Within AM05, chalcopyrite MgSiP2 [I-42d] is found to have a calculated bandgap of 1.29 eV. Measurements on MgSiP2 (I-42d) find a band gap of 2.03 eV (chalcopyrite, 298 K, pseudodirect, E perpendicular to c, photoconductivity).

In3GaAs3Bi [R3m] was studied in PET-OMat-S (machine-learned potential) (remark: without LO-TO splitting), where its highest phonon wavenumber at q = 0 (without LO–TO splitting) equals 229 cm^-1.

Within PBEsol, B2 NiMn (+1.6% uniaxial strain along [110]) is found to have a minimum optical phonon frequency ω_min at the Γ point (imaginary modes negative) of 251.4 cm^-1.

Within PBEsol+SOC, LaYHgZn [F-43m, no. 216] is found to have a heat of formation of -0.45 eV atom⁻¹.

Within r2SCAN, ZnHfN2 [P3m1, no. 156] (+3% uniaxial strain along [0001]) is found to have a cell parameter a of 3.223 Å, a c-axis lattice parameter of 5.438 Å, a crystal density of 9.229 g/cc, a ⟨dNN⟩ of 2.056 Å, a minimum distance from Zn to its nearest neighbors of 1.974 Å and a largest Zn–ligand distance in the first coordination shell of 2.158 Å.

Rb3SbTe3 [R3m, no. 160] was studied in MACE-MPA-0 (machine-learned potential), where its average volume per atom equals 45.3 Å³/atom.

Nb2IrPt5 [I4/mmm, no. 139] was studied in AM05, where its average DOS within approximately ±0.4 eV of the Fermi level equals 0.930 states/eV per atom and its energy of mixing ΔE_mix (reference states: NbIr3 and NbPt3, both in space group Pm-3m) equals -9.337 meV/atom.

MoWFe8 [Cmmm] was studied in r2SCAN, where its heat of formation equals 0.08 eV atom⁻¹.

K2AgRhH6 [P-3m1, no. 164] (on the lattice of Rb2AgRhH6) was studied in WC (remark: without LO-TO splitting), where its highest phonon wavenumber at q = 0 (without LO–TO splitting) equals 1821 cm^-1.

Al6P2As3Sb [P3m1, no. 156] was studied in PBEsol (remark: without LO-TO splitting), where its highest phonon wavenumber at q = 0 (without LO–TO splitting) equals 438 cm^-1.

InGaYP3 [P63mc, no. 186] was studied in r2SCAN, where its crystal density equals 3.942 g/cc, its ⟨dNN⟩ equals 2.497 Å, its cell parameter a equals 4.133 Å, its c-axis lattice parameter equals 20.86 Å and its mean distance between the yttrium site and the 4 closest atoms equals 2.675 Å.

Within r2SCAN, Ba2Zn4BiP3 [C222, no. 21] is found to have a heat of formation of -0.48 eV atom⁻¹.

Within r2SCAN, Ru2O2IBr3 [P1] (remark: doubtful: it includes the strain energy of another functional's geometry) is found to have a heat of formation of -0.72 eV atom⁻¹.

Within OFR2, aluminum thiophosphate [I-4, no. 82] (+1.5% biaxial strain in the (001) plane) is found to have an average volume per atom of 22.3 Å³/atom. When unstrained AlPS4 (P222) is measured, the volume is 23.99 Å³/atom (diffraction).

KAuO [I4/mmm, no. 139] was studied in AK13 (remark: doubtful), where its directionally averaged hole effective mass (harmonic mean) equals 6.413 m_e.

Within LDA, BiSbSTeSe [Cm, no. 8] (remark: doubtful: the k-points may have missed a band edge, or a crossing of bands) is found to have a calculated bandgap of 0.32 eV.

Al3PAs2 [I-4m2, no. 119] (at 1 GPa) was studied in r2SCAN (remark: without LO-TO splitting), where its highest phonon wavenumber at q = 0 (without LO–TO splitting) equals 440 cm^-1.

Sc2CdSe4 [Fd-3m] was studied in TM (remark: doubtful: it includes the strain energy of another functional's geometry), where its heat of formation equals -1.41 eV atom⁻¹.

Within HSE06, Pt5ZnAl2 [Cmmm, no. 65] is found to have a calculated bandgap of 0.00 eV.

Ba3SrNb2O9 [P-3m1, no. 164] was studied in r²SCAN+D3(BJ)-ATM, where its orientationally averaged electronic relative permittivity εr,∞ equals 4.253, its directionally averaged long-wavelength refractive index equals 2.062 and its refractive index difference ne − no equals -0.077.

ordered Hf0.5Zr0.5GeO4 [I-4m2, no. 119] (+1.6% biaxial strain in the (100) plane) was studied in r2SCAN, where its average volume per atom equals 12.0 Å³/atom.

YAgSe2 [P3m1] was studied in PBEsol, where its average volume per atom equals 25.2 Å³/atom.

Within SCAN+rVV10, Fr2Rb2Cu3AgTe4 [Cm, no. 8] is found to have a directionally averaged hole effective mass (harmonic mean) of 0.161 m_e.

Within SOGGA11, zirconium trisulfide [P21/m, no. 11] (-2.4% biaxial strain in the (001) plane) is found to have a calculated minimum direct band gap of 0.948 eV. As measured, unstrained ZrS3 (ZrSe3 type, P21/m) has a smallest direct gap of 2.57 eV (single crystal, E perpendicular to b, optical absorption).

SnAsSe [Pnna, no. 52] was studied in r²SCAN+D3(BJ), where its directionally averaged hole effective mass (harmonic mean) equals 0.550 m_e and its maximum phonon frequency at Γ (simulation cell) equals 263.0 cm^-1.

Within PET-MAD-S 1.6 (machine-learned potential), C4Nb5Mo3 [Cm, no. 8] is found to have a heat of formation of -0.43 eV atom⁻¹.

vanadium oxyphosphate [P4/nmm, no. 129] was studied in PBEsol+U+D3(BJ)-ATM, where its calculated bandgap equals 1.77 eV.

InScTi2Ag2 [I4mm, no. 107] was studied in PBEsol (remark: doubtful: the cell and its end members may not have kept one structure), where its energy of mixing ΔE_mix (reference states: InSc3Ag2 and InTi3Ag2, both in space group P4/mmm) equals 44.19 meV/atom.

Within r2SCAN, BaMgIn3 [I-4m2, no. 119] is found to have an average volume per atom of 29.5 Å³/atom.

Hf3CN2 [Immm] was studied in PET-OMAD-S (machine-learned potential), where its heat of formation equals -1.70 eV atom⁻¹.

Within r2SCAN, ordered Mg1.5Cd0.5Pd3Si [R3m, no. 160] is found to have a heat of formation of -0.64 eV atom⁻¹.

Ba2TaS2Se2 [I4/mmm, no. 139] was studied in HSE06, where its average DOS within approximately ±0.2 eV of the Fermi level equals 0.407 states/eV per atom.